crystal & symmetry & theory & volume [Å³ per atom] & measured \\
\hline
SiGe₇ & No. 8 & GFN1-xTB (tight binding) & 24.0 & - \\
MoReS₃Se & No. 6 & r2SCAN+D3(BJ) & 18.3 & - \\
NaIn & No. 227 & PBE & 26.0 & volume 24.63 Å³/atom (diffraction) \\
Ta3NbC3 & Cm & PBEsol & 12.2 & - \\
ZnTe & - & PBEsol & 27.7 & volume 28.22 Å³/atom (diffraction) \\
MgCr₂Se₄ & No. 227 & PBEsol+U & 22.0 & - \\
VCr₅Si₂ & No. 115 & r2SCAN & 11.4 & - \\
Sc2GaAlO6 & R3 & MACE-MPA-0+D3(BJ) (machine-learned potential) & 10.3 & - \\